crystal & space group & system & method & remark & result & expt. \\
\hline
Hf2Mo3Cr & R-3m & - & DFT (LDA) & - & volume per atom 16.4 Å3/atom & - \\
K2CaSnO4 & P2/m & - & mBEEF & - & formation energy per atom -2.15 eV atom⁻¹ & - \\
MnPb2 & I4/mcm & +1.5% shear deformation between [110] and [001] & PBEsol+DMFT & - & calculated E_gap 0.00 eV & - \\
SnHfO4 & Pmmm & with the lattice vectors of SnGeO4 & SG4 & - & calculated E_gap 3.24 eV & - \\
GaAlS3 & Cc & - & DFT-r2SCAN & - & cell parameter a 11.28 Å; lattice parameter b 6.475 Å; c-axis length 7.040 Å; ρ_calc 2.917 g cm⁻³; avg. NN distance rNN 2.232 Å; angle β between the conventional lattice vectors a and c 121.3 deg & - \\
HfMoN2 & P-6 & - & DFT-PBEsol & - & calculated E_gap 0.00 eV & - \\
Mg6AgGa2 & P-62m & - & PET-OMat-S (machine-learned potential) & - & volume per atom 20.2 Å3/atom & - \\
SrLu2S2H4 & I4/mmm & [100] axis strained uniaxially by +1% & DFT (LDA) & - & volume per atom 13.8 Å3/atom & - \\
TiVMo2O6 & R3 & (0001) plane strained biaxially by +1.2% & r²SCAN+D3(BJ)-ATM & doubtful & volume per atom 10.8 Å3/atom & - \\
In2Ga5P3As4 & R3m & - & DFT (LDA) & - & formation energy per atom -0.28 eV atom⁻¹ & - \\
NbMo2Pt & P4/mmm & - & rev-vdW-DF2 & doubtful: it includes the strain energy of another functional's geometry & formation energy per atom -0.17 eV atom⁻¹ & - \\
CdZn3Se4 & P-43m & - & DD-r²SCANH & - & calculated E_gap 2.31 eV & CdZn3Se4 (alloy, F-43m): band gap 2.46 eV (film, 15 K, photoluminescence) \\
Cs2KLa3Te5Se & P1 & - & DFT-r2SCAN & - & hole effective mass (harmonic mean over directions) 0.578 m_e; highest zone-center phonon frequency of the computed cell 147.3 cm-1; Cs2KLa3Te6–Cs2KLa3Se6 mixing energy (C2/m endmembers as reference) 4.334 meV atom⁻¹ & - \\
MgCaO2 & R-3m & (0001) plane strained biaxially by -1.6% & rigid-ion Morse (force field) & - & volume per atom 11.3 Å3/atom & - \\
Pb2SnS2Se & P3m1 & - & DFT-PBEsol & - & softest optical mode frequency at q = 0 (negative if unstable) 47.23 cm-1 & - \\
AuCd & R-3m & with the lattice vectors of AuAg & DFT-PBEsol & - & mean density of states in a window of roughly ±0.2 eV centred on EF 0.275 states/eV per atom; average Fermi velocity 12.35 10⁵ m/s & - \\
Sr2TiAlO6 & Fm-3m & - & DFT-PBEsol & - & intrinsic resistivity at 300 K 29.6 micro-ohm cm & - \\
LiHfPtGa & F-43m & - & DFT-PBEsol & - & softest optical mode frequency at q = 0 (negative if unstable) 155.7 cm-1; ⟨ε∞⟩ 16.61; n_avg (long-wavelength limit, mean over directions) 4.076; optical anisotropy Δn (ne − no) 0.000 & - \\
aluminum diboride & P6/mmm & +1% strain along the [0001] axis, no transverse cell relaxation & DFT-r2SCAN & - & calculated E_gap 0.00 eV & - \\
Sn2ZrS3Se3 & P3m1 & at 2 GPa & rVV10 & - & softest optical mode frequency at q = 0 (negative if unstable) 25.24 cm-1 & - \\
Na2Li2TiO4 & C2/m & - & DFT (LDA) & - & calculated minimum direct energy gap 2.611 eV & - \\
K2NaRbAg2Bi2 & Pm & - & DFT (LDA) & - & formation energy per atom -0.31 eV atom⁻¹ & - \\
Cd4HgTe5 & I-4m2 & - & DFT-PBEsol & - & softest optical mode frequency at q = 0 (negative if unstable) 22.81 cm-1; orientation-averaged phonon thermal conductivity at 300 K 2.057 W/mK; lattice thermal conductivity perpendicular to the c axis at 300 K 2.277 W/mK; Tr(κL)/3 at 300 K with zero isotopic mass variance 2.071 W/mK & - \\
MgYIr2Ga2 & P-3m1 & - & SevenNet-0 (machine-learned potential) & - & volume per atom 17.8 Å3/atom & - \\
MgZn2Se2Te & Cm & - & GW (G0W0 from PBEsol) & - & calculated E_gap 1.50 eV & - \\
Cs2Bi2O5 & P1 & [100] axis strained uniaxially by -0.75% & HSEsol & - & calculated minimum direct energy gap 2.401 eV & - \\
WV3N4 & Pmm2 & - & MACE-MPA-0 (machine-learned potential) & - & volume per atom 9.1 Å3/atom & - \\
Ru2AuAl3 & Cmmm & - & DFT-PBEsol & - & volume per atom 13.8 Å3/atom & - \\
Cs3Rb2AgSb2 & R-3m & - & SevenNet-0+D3(BJ) (machine-learned potential) & - & bulk modulus K 15 GPa & - \\
NaCd2GaSe2S2 & Fmm2 & - & DFT-PBEsol & - & vL (polycrystal) 3.774 km s⁻¹; transverse elastic wave velocity in the polycrystal 1.762 km s⁻¹; elastic-constant Debye temperature TD 200.8 K & - \\
Pd2InF8 & C2/m & [010] axis strained uniaxially by +1% & DFT-HSE06 & - & calculated E_gap 0.00 eV & - \\
2H-copper aluminum oxide & P6_3/mmc & P = 12 GPa & DFT-PBEsol & without LO-TO splitting & highest-frequency Γ mode without LO–TO splitting 888 cm-1 & CuAlO2 (rhombohedral delafossite, R-3m) at ambient pressure: highest zone-centre phonon 767.2 cm⁻¹ (Raman spectroscopy) \\